We ran DFT (PBE) on a (110) slab of W$_2$CoNi (Pmmm, #47) (4.3 Å thick film) and found that its WF is 4.83 eV.
We ran DFT (LDA) on a (11-20) slab of ordered Mg$_{0.5}$Zn$_{0.5}$O (R-3m, #166) (4.6 Å thick film) and found that its WF is 4.92 eV.
When a (010) slab of InGaS$_2$Te (Imm2, #44) (11.2 Å thick film) is calculated with DFT (PBEsol) (remark: doubtful: the cell's symmetry or starting geometry may have kept it from a lower structure), the WF is 5.37 eV.
When a (010) slab of CoPtSi$_2$ (Pmc2$_1$, #26) (17.7 Å thick film) is calculated with DFT (PBE), the WF is 4.55 eV.
We ran DFT (r2SCAN) on a (110) slab of CoPt$_2$Ni (Pmmm, #47) (6.5 Å thick film) and found that its WF is 5.02 eV.
When the (010) surface of Ag3CuSn2 (Immm) (8.4 Å film) is calculated with DFT (PBEsol), the WF is 4.43 eV.
When a (010) slab of Hf$_4$NbC$_3$N$_2$ (Imm2, #44) (9.0 Å thick film) is calculated with DFT (PBEsol), the WF is 3.10 eV.
When a slab cut parallel to the (111) plane of cobalt (thickness of about 8 Å, with substitution of the outermost Co by Ag) is calculated with DFT (PBE) (remark: doubtful), the WF is 4.82 eV.
We ran DFT (PBEsol) on a (001) slab of β-antimony tetroxide (14.3 Å thick film) and found that its WF is 6.37 eV.
When a (11-20) slab of HfVN$_2$ (P-6m2, #187) (4.4 Å thick film) is calculated with DFT (PBEsol), the WF is 3.62 eV.
We ran DFT (PBE) on the (11-20) surface of LiRh (P-6m2) (3.9 Å film) and found that its WF is 3.51 eV.
We ran DFT (r2SCAN) on a 2D form of tungsten ditelluride (Pmn2$_1$, #31) (number of layers: 1) and found that its WF is 4.44 eV. Measurements on WTe2 (Pmn21) find a work function of 4.9 eV ((001) face, laser ARPES).